Simulation summary

Crystal; Space group; Functional; Remark; Theoretical energy gap [eV]; measured
TiNb2Te2Se4; Cm; HSE; -; 0.0; -
Tl2ZnFeF6; No. 71; r²SCAN+U; -; 2.7; -
BaAgAlF6; No. 149; HSE; -; 5.1; -
Ca2GaAl7; No. 99; r²SCAN; -; 0.0; -
KNaB2Cl8; No. 148; HSE; -; 7.5; -
SmSBr; Pmmn; HSE; 4f levels left out; 3.7; -
Ag3MnPd3O8; No. 12; r²SCAN; -; 0.0; -
CsAgAu2Se2; No. 12; r²SCAN+rVV10; -; 1.7; -
alpha-SrAl2O4; -; GW (G0W0 from r²SCAN); -; 7.3; optical gap 6.5 eV (onset of fundamental absorption in VUV spectra)
Sc4HfNi5; No. 123; r²SCAN; -; 0.0; -
NiFe5(PO4)6; P1; HSE; -; 1.5; -
C8H9FN6O; No. 2; HSE; -; 4.0; -
Na3Dy2TmTe6; C2/m; HSE; 4f levels left out; 1.8; -
CaInAlF6; No. 149; HSE; -; 5.1; -
BaSr2BiN; No. 123; r²SCAN+rVV10; -; 0.0; -
C30H22Cl6N6Pd; No. 2; HSE; -; 2.4; -
Ti2TaAg; No. 123; r²SCAN; -; 0.0; -
PdIrTeO6; P-31c; HSE; -; 0.6; -
C7H18N2O6; No. 4; HSE; -; 5.4; -
KTiI3; No. 1; HSE; -; 2.2; -
Ba2RuIrO6; No. 166; r²SCAN; -; 0.5; -
AcHAt2; R3m; HSE; -; 3.9; -
C6H8CdN10O2; No. 43; HSE; -; 5.7; -
Ca5Cu4; P21/c; r²SCAN; -; 0.0; -
RbW3Cl9; No. 147; HSE; -; 1.4; -
SrTaO2N; No. 40; HSE; -; 2.1; SrTaO2N (alloy, I4/mcm): band gap 2.11 eV
SeF; P1; HSE; -; 2.8; -
Cs2OsCl5F; No. 107; HSE; -; 1.9; -
AuRhTeO6; No. 163; HSE; -; 1.0; -
Ca2YNbO6; No. 14; HSE; -; 5.0; -
Cu2BSe3; No. 36; HSE; -; 0.0; -
magnesite (MgCO3); No. 167; GW (G0W0 from r²SCAN); -; 9.1; -